DFT results

Q: What does DFT (r2SCAN) give for rhodium germanide [F4̄3m, #216]?
A: The volume is 20.2 Å³ per atom.
Experiment gives RhGe (Pnma) a volume of 15.01 Å³/atom (diffraction).

Task: estimate the DFT (r2SCAN) result for Si₂GeO₆ [C222, #21] (-2% isotropic strain within the (010) plane).
Answer: longest distance from Si to its first shell of neighbours 1.609 Å and strain normal to the (010) plane 2.436 %

Task: estimate the LAK result for intermetallic CoIr [P6₃/mmc, #194] (remark: not the ground state).
Answer: density of states within about 0.2 eV of the Fermi level 0.718 states/eV per atom, mean Fermi velocity 4.421 10⁵ m/s, spin polarisation near the Fermi level -56.76 % and largest spin moment on one atom 2.204 μB

Q: What does DFT (r2SCAN) give for delafossite copper indium oxide (remark: without LO-TO splitting)?
A: The highest zone-center phonon frequency is 669 cm⁻¹.
Experiment gives it a highest zone-centre phonon of 678 cm⁻¹ (3-layer polytype, powder, Raman).

Task: estimate the DFT-PBEsol result for ordered In₀.₅Ga₀.₅P₀.₅Sb₀.₅ [P3m1, #156] (sheared by +3% between the [11̄00] and [112̄0] axes).
Answer: density of states within about 0.2 eV of the Fermi level 0.179 states/eV per atom, mean Fermi velocity 3.500 10⁵ m/s, energy relative to the unstrained cell 1.310 meV/atom and shear stress 0.541 GPa

Task: estimate the SCAN result for ZrMo5N6 [C2/m].
Answer: density of states within about 0.4 eV of the Fermi level 0.368 states/eV per atom

Q: What does DFT (r2SCAN) give for BeHg3Zn2Se6 [Cm] (on the lattice of BeHg3Zn2S6) (remark: doubtful: a control may not isolate what it is meant to, or may not be quite as described)?
A: The mean electron effective mass is 0.11 electron masses.

Task: estimate the DFT (LDA) result for ZrWN₂ (zirconium tungsten nitride) [P3̄m1, #164].
Answer: density of states within about 0.2 eV of the Fermi level 0.285 states/eV per atom and mean Fermi velocity 3.964 10⁵ m/s

Task: estimate the PET-OMat-S (machine-learned potential) result for vanadium nitride [P6₃/mmc, #194] (-0.5% isotropic strain within the (0001) plane).
Answer: volume 8.5 Å³ per atom
Experiment gives unstrained VN (Fm-3m) a volume of 8.79 Å³/atom (diffraction).

Task: estimate the DFT-PBE result for ordered GaP₀.₂₅As₀.₂₅Sb₀.₅ [P1, #1] (ordering with P1 symmetry, 58% of pairs unlike).
Answer: formation energy -0.23 eV per atom

Task: estimate the DFT-PBEsol result for ordered Sn₀.₅Ge₀.₅ [P6₃mc, #186].
Answer: formation energy 0.04 eV per atom

Task: estimate the GFN1-xTB (tight binding) result for ordered Sn₀.₁Si₀.₄Ge₀.₅ [Cm, #8] (-0.75% axial strain in the [010] direction).
Answer: volume 23.8 Å³ per atom

Task: estimate the PET-OMAD-S (machine-learned potential) result for ZrSnSe₄ (zirconium tin selenide) [Cmmm, #65] (at 6 GPa).
Answer: volume 24.4 Å³ per atom

Task: estimate the PBE0 result for AlB₂N₂P [P6̄m2, #187] (at 3 GPa) (remark: doubtful: the run may have ended in a false, metastable or unconverged electronic or spin state).
Answer: calculated band gap 0.46 eV

Q: What does DFT-PBE give for Li2FeO2 [P-3m1] (on the lattice of Li2MnO2)?
A: The calculated band gap is 0.00 eV.

Q: What does PET-MAD-S 1.6 (machine-learned potential) give for PbSi5C6 [P3m1]?
A: The volume is 11.6 Å³ per atom.